First-principles data

crystal	symmetry	functional	mean atomic volume [A^3/atom]	experiment
cubic BAs	F-43m	CHGNet 0.3.0 (machine-learned potential)	14.2	volume 13.63 Å³/atom (diffraction)